Computed values

cubic MgAgSb (space group F4̄3m, #216); revTPSS; density of states within about 0.2 eV of the Fermi level 0.161 states/eV per atom; mean Fermi velocity 7.117 10⁵ m/s
4H-ZnS, initial space group P63mc; PBEsol; volume 19.2 Å³/atom; vs experiment: volume = 19.81 Å³/atom (4-layer polytype, diffraction)